In experiments on IrLaSi (P213), the volume is 21.47 Å³/atom (diffraction).
Task: estimate the r2SCAN result for cubic IrLaSi (P213, cubic).
Answer: volume 21.9 Å³ per atom

In experiments on GeTe (Fm-3m), the volume is 26.81 Å³/atom (diffraction).
Q: What does r2SCAN+rVV10 give for rhombohedral germanium(II) telluride (R-3m, rhombohedral)?
A: The volume is 28.5 Å³ per atom.

Task: estimate the r2SCAN+rVV10 result for monoclinic CrAlScFeTe6 (Cm, monoclinic).
Answer: volume 29.2 Å³ per atom

Q: What does r2SCAN give for hexagonal NbTi2B6 (P6/mmm, hexagonal)?
A: The volume is 8.8 Å³ per atom.

Q: What does r2SCAN give for trigonal IrFeMn2 (P3121, trigonal)?
A: The volume is 13.4 Å³ per atom.

In experiments on Pd2V (Immm), the volume is 14.18 Å³/atom (diffraction).
Task: estimate the r2SCAN result for orthorhombic Pd2V (Pnma, orthorhombic).
Answer: volume 14.6 Å³ per atom

Task: estimate the r2SCAN+U result for rhombohedral Ru3Cu3CaLiO12 (R-3, rhombohedral).
Answer: volume 10.2 Å³ per atom

Task: estimate the r2SCAN+rVV10 result for Ba2Sr2Ag2PbBi2Te6 (R-3m).
Answer: volume 36.4 Å³ per atom

Q: What does r2SCAN+U give for orthorhombic Ni2Ba3O5 (P2221, orthorhombic)?
A: The volume is 17.6 Å³ per atom.

Task: estimate the r2SCAN result for hexagonal Ca5GeP2 (P63/mmc, hexagonal).
Answer: volume 28.5 Å³ per atom

Task: estimate the r2SCAN result for tetragonal TaYN (P4/nmm, tetragonal).
Answer: volume 15.9 Å³ per atom

Task: estimate the r2SCAN result for B6As (R-3m).
Answer: volume 9.2 Å³ per atom